* monoclinic Fe3Ni2 (space group C2/m), -0.75% [001] uniaxial strain: PBE net magnetic moment μ 1.80 μ_B/atom; vs experimental value: unstrained Fe0.6Ni0.4 (alloy, Fm-3m): saturation moment per atom 1.673 μB (5 K, SQUID magnetometry)
* MnFe2Co (space group C2/m), -3.6% uniaxial strain along [100]: LDA (VWN) net magnetic moment μ 1.94 μ_B/atom